Simulation summary

trigonal Ga2AlP2As (space group P3m1) by PET-MAD-S 1.6 (machine-learned potential) (remark: without LO-TO splitting) → highest optical phonon frequency at Γ 432 cm⁻¹
rock-salt LaAs (space group Fm-3m) by DFT-PBE (remark: without LO-TO splitting) → highest optical phonon frequency at Γ 128 cm⁻¹
Si3Ge5 (space group P-43m) by DFT-PBE (remark: without LO-TO splitting) → highest optical phonon frequency at Γ 393 cm⁻¹
cubic NiAl2 (space group Fm-3m), on the lattice of RhAl2 by DFT (LDA) (remark: without LO-TO splitting) → highest optical phonon frequency at Γ 266 cm⁻¹
CrMnV2O8 (space group C2/m) by MACE-MPA-0 (machine-learned potential) (remark: without LO-TO splitting) → highest optical phonon frequency at Γ 873 cm⁻¹
orthorhombic ordered Ge0.5Si0.5O2 (space group Cmmm) by DFT (LDA) (remark: without LO-TO splitting) → highest optical phonon frequency at Γ 894 cm⁻¹
monoclinic In5GaNAs5 (space group Cm) by MACE-MPA-0 (machine-learned potential) (remark: without LO-TO splitting) → highest optical phonon frequency at Γ 448 cm⁻¹
hexagonal MgY2Te4 (space group P-6m2), +1% biaxial strain in the (0001) plane by DFT-PBE (remark: without LO-TO splitting) → highest optical phonon frequency at Γ 243 cm⁻¹
hexagonal LaGa2 (space group P6/mmm) by DFT-PBEsol (remark: without LO-TO splitting) → highest optical phonon frequency at Γ 247 cm⁻¹
rhombohedral LuAl2GaO6 (space group R3) by MACE-MPA-0 (machine-learned potential) (remark: without LO-TO splitting) → highest optical phonon frequency at Γ 678 cm⁻¹
chalcopyrite zinc germanium arsenide (space group I-42d), +0.5% uniaxial strain along [001] by DFT-PBE (remark: without LO-TO splitting) → highest optical phonon frequency at Γ 256 cm⁻¹ [measured: unstrained ZnGeAs2 (I-42d): highest zone-centre phonon 276 cm⁻¹ (room-temperature micro-Raman)]
tetragonal ordered Sn0.25Si0.75 (space group P-4m2), +2.25% uniaxial strain along [110] by DFT-PBE (remark: without LO-TO splitting) → highest optical phonon frequency at Γ 434 cm⁻¹
orthorhombic ordered CdS0.8Se0.2 (space group Immm) by MACE-MPA-0 (machine-learned potential) (remark: without LO-TO splitting) → highest optical phonon frequency at Γ 234 cm⁻¹
tetragonal HfTa (space group P4/mmm) by SCAN (remark: without LO-TO splitting) → highest optical phonon frequency at Γ 94 cm⁻¹
tetragonal BAlN2 (space group P-4m2) by DFT-PBEsol (remark: without LO-TO splitting) → highest optical phonon frequency at Γ 939 cm⁻¹
BiAlO3 (space group R32) by DFT-PBE (remark: without LO-TO splitting) → highest optical phonon frequency at Γ 595 cm⁻¹
tetragonal Mg2PtZn (space group P4/mmm) by SevenNet-l3i5 (machine-learned potential) (remark: doubtful: it relaxed to a cell whose proportions differ from the given one's by over 8%; without LO-TO splitting) → highest optical phonon frequency at Γ 320 cm⁻¹
Cd2SSe (space group P3m1), -4.5% biaxial strain in the (0001) plane, other dimensions held by Stillinger-Weber (force field) (remark: without LO-TO splitting) → highest optical phonon frequency at Γ 391 cm⁻¹
trigonal CdZnSSe (space group P3m1) by DFT (LDA) (remark: without LO-TO splitting) → highest optical phonon frequency at Γ 290 cm⁻¹
tetragonal Li4PH (space group I4_1/a) by DFT-PBE (remark: without LO-TO splitting) → highest optical phonon frequency at Γ 908 cm⁻¹
monoclinic ordered Zr0.5Hf0.5O2 (space group C2/m) by MACE-MPA-0 (machine-learned potential) (remark: without LO-TO splitting) → highest optical phonon frequency at Γ 689 cm⁻¹
BiSbI6, sheet by DFT-r2SCAN (remark: without LO-TO splitting) → highest optical phonon frequency at Γ 164 cm⁻¹
TiGeO4 (space group F-43m) by DFT-PBEsol (remark: without LO-TO splitting) → highest optical phonon frequency at Γ 1034 cm⁻¹
orthorhombic In3GaPSb2As (space group Pmm2), -3% uniaxial strain along [001] by DFT-r2SCAN (remark: without LO-TO splitting) → highest optical phonon frequency at Γ 304 cm⁻¹